Computed values

At the PBE level, antiperovskite NTi3Tl (remark: doubtful: it includes the strain energy of another functional's geometry) shows a formation enthalpy of -0.75 eV atom⁻¹.
At the SevenNet-0 (machine-learned potential) level, AlGa2InSb4 (Pmm2, no. 25) shows a formation enthalpy of -0.14 eV atom⁻¹.
At the r²SCAN+rVV10 level, Ba2HfO6Ti (Fm-3m, no. 225) shows a formation enthalpy of -3.61 eV atom⁻¹.
At the PBE+U level, C3CrEu (Pmma, no. 51) shows a formation enthalpy of 0.19 eV atom⁻¹.
According to LDA, CoFePt (P3m1, no. 156) (remark: doubtful: it includes the strain energy of another functional's geometry) has a formation enthalpy of 0.05 eV atom⁻¹.
At the PBE level, MoRe (Pm-3m, no. 221) shows a formation enthalpy of 0.10 eV atom⁻¹.
At the MACE-MPA-0 (machine-learned potential) level, Co4Cu3Al7 (P3m1) shows a formation enthalpy of -0.10 eV atom⁻¹.
At the r²SCAN level, ordered Ga0.5In0.5Bi (P3m1, no. 156) (remark: doubtful: it includes the strain energy of another functional's geometry) shows a formation enthalpy of -0.03 eV atom⁻¹.
At the r²SCAN+rVV10 level, BaO6PbSnTi (I-4, no. 82) (remark: doubtful: it includes the strain energy of another functional's geometry) shows a formation enthalpy of -2.61 eV atom⁻¹.
According to MACE-MPA-0 (machine-learned potential), NiSiTa (F-43m, no. 216) has a formation enthalpy of -0.36 eV atom⁻¹.
According to PBE, Fe3Sn (Fm-3m, no. 225) has a formation enthalpy of 0.08 eV atom⁻¹.
According to r²SCAN+D3(BJ), gamma-copper(I) iodide (F-43m, no. 216) has a formation enthalpy of -0.35 eV atom⁻¹. In experiments on it, the formation enthalpy is -67.8 kJ/mol (marshite, 298 K).
According to LDA, Cd2TeS (Cm) has a formation enthalpy of -0.50 eV atom⁻¹.
At the PET-OMat-S (machine-learned potential) level, ordered Ta0.5Nb0.5W (F-43m, no. 216) shows a formation enthalpy of -0.05 eV atom⁻¹.
According to TPSS, IrNbPtW5 (Pmm2, no. 25) (remark: doubtful: it includes the strain energy of another functional's geometry) has a formation enthalpy of -0.05 eV atom⁻¹.
At the PBEsol level, CFeS3 (R-3c, no. 167) shows a formation enthalpy of -0.03 eV atom⁻¹.
According to PBEsol, Si4TiW (Amm2, no. 38) has a formation enthalpy of -0.32 eV atom⁻¹.
According to PBEsol, CNb6P5 (P2/m, no. 10) has a formation enthalpy of -0.70 eV atom⁻¹.
According to PBE, HfSi4Ta (F222, no. 22) has a formation enthalpy of -0.48 eV atom⁻¹.
According to PW91, AlGaIn2O6 (P-6m2, no. 187) has a formation enthalpy of -2.00 eV atom⁻¹.
At the PBEsol level, gamma-Si3N4 (Fd-3m) shows a formation enthalpy of -1.18 eV atom⁻¹. Measurements on it find a formation enthalpy of -776 kJ/mol (powder, oxide melt drop solution calorimetry).
According to PBEsol, ordered Ta0.5Nb0.5C (C2/m, no. 12) has a formation enthalpy of -0.67 eV atom⁻¹.
At the PW91 level, GeSiTaZr (Pmm2, no. 25) (remark: doubtful: it includes the strain energy of another functional's geometry) shows a formation enthalpy of -0.31 eV atom⁻¹.
According to PET-OMat-S (machine-learned potential), BePbS2 (P4/mmm) has a formation enthalpy of 0.00 eV atom⁻¹.